DFT results

Experiment gives bulk Ni (Fm-3m) a band gap of 0 eV (a metal, no gap). Within PBE, the (111) face of γ-Ni (9.9 Å thin film) is found to have a calculated band gap of 0.0 eV.
Within SevenNet-0 (machine-learned potential), Ti2Ta2NbVC6 [No. 38] is found to have a transverse speed of sound in a polycrystal of 3.823 km/s and an elastic Debye temperature of 579.5 K.
The (010) surface of TiGeO4 [Cmmm] (9.6 Å film) was studied in PBEsol, where its ionization potential equals 7.5 eV.
The (0001) face of gray antimony (Sb) (11.0 Å thin film) was studied in LDA, where its surface energy equals 0.4 J/m².
Within HSE06@PBE, the (11-20) face of MgHgSe2 [No. 160] (6.4 Å thin film) is found to have an electron affinity of 3.9 eV.
Within PBE, a S_{P} center (next to 1 Al and 3 B) in Al3B2P5 [No. 8] (1 out of 15) (remark: doubtful: the moment doesn't fit the electron count, so bands are partly filled on this k-mesh) is found to have a net spin moment of the cell of 0.667 μB and a largest spin moment on one atom of 0.174 μB.
Within HSE06, the (11-20) face of In2SbBi [No. 160] (4.8 Å thin film) is found to have an electron affinity of 3.5 eV.
A Zr_{Pb}^{×} center (5-fold site) in Pb3ZrTi2O9 [No. 8] (30-atom supercell, referenced to the pure elements) was studied in r2SCAN+rVV10, where its formation energy equals -2.1 eV.
BaSr3Zr4O12 [No. 6] was studied in PBE, where its density equals 5.500 g/cm³, its mean distance to the nearest neighbour equals 2.208 Å, its lattice constant a equals 5.883 Å, its lattice constant b equals 8.318 Å, its lattice constant c equals 5.905 Å and its β of the conventional cell equals 90.16 °.
A La_{Zr} center (site 2 of 2) in CaCeZr2O7 [No. 74] (1 out of 8) was studied in PBE, where its net spin moment of the cell equals 1 μB and its largest spin moment on one atom equals 0.236 μB.
A neutral B vacancy in BN [Fmm2] (24-atom cell) was studied in LDA (remark: doubtful: the moment doesn't fit the electron count, so bands are partly filled on this k-mesh), where its net spin moment of the cell equals 2.5 μB and its largest spin moment on one atom equals 0.311 μB.
A neutral H interstitial in β-Si3N4 [P63/m] (28-atom cell, Si-rich) was studied in SevenNet-l3i5 (machine-learned potential), where its formation energy equals 1.2 eV.